V$_{4}$MoSi$_{3}$C$_{8}$ in No. 156 was studied in DFT-PBEsol, where its V/N equals 11 Å³/atom.
Within DFT-r2SCAN, InGa$_{6}$N$_{7}$ in No. 160 is found to have a V/N of 12 Å³/atom.
TaTiCo$_{2}$ in No. 123 was studied in EAM (force field), where its V/N equals 14 Å³/atom.
VPd$_{7}$ in No. 139 (+1% isotropic strain within the (110) plane) was studied in MEAM (force field), where its V/N equals 15 Å³/atom.
GeAs$_{4}$S$_{7}$ in No. 164 was studied in vdW-DF3-opt1, where its V/N equals 20 Å³/atom.
Experimentally, SeO2 (P42/mbc) at ambient pressure has a volume of 14.58 Å³/atom (139 K, diffraction). alpha-SeO$_{2}$ (at 3 gigapascals) was studied in r²SCAN+D3(BJ), where its V/N equals 13 Å³/atom.
Within optB88-vdW, Ba$_{2}$PtCu in No. 160 (-1.5% isotropic strain within the (0001) plane) is found to have a V/N of 36 Å³/atom.
Within PET-OMat-S (machine-learned potential), PbSn$_{4}$ZnSe$_{6}$ in No. 10 is found to have a V/N of 27 Å³/atom.
Measurements on CuSeO3 (P-1) find a volume of 13.20 Å³/atom (diffraction). Within SevenNet-0 (machine-learned potential), CuSeO$_{3}$ in No. 11 is found to have a V/N of 12 Å³/atom.
Sc$_{3}$Ir$_{2}$Cd$_{3}$ in No. 189 was studied in MS-B86bl, where its V/N equals 20 Å³/atom.
wolframite-type GaTaO$_{4}$ (+3% isotropic strain within the (001) plane) was studied in DFT-PBEsol, where its V/N equals 11 Å³/atom.
YCuZnIn$_{2}$ in No. 107 was studied in DFT-r2SCAN, where its V/N equals 21 Å³/atom.
Y$_{2}$Pt$_{4}$ZnGa$_{3}$ in No. 115 (-2.4% [110] uniaxial strain) was studied in SevenNet-0 (machine-learned potential), where its V/N equals 19 Å³/atom.
Zn3WN4 in I-42m was studied in DFT-PBEsol, where its V/N equals 12 Å³/atom.
CdSnS$_{2}$ in No. 38 was studied in r²SCAN+rVV10, where its V/N equals 23 Å³/atom.
In the lab, GdNaS2 (R-3m) shows a volume of 23.27 Å³/atom (diffraction). GdNaS$_{2}$ in No. 166 was studied in DFT-PBEsol, where its V/N equals 23 Å³/atom.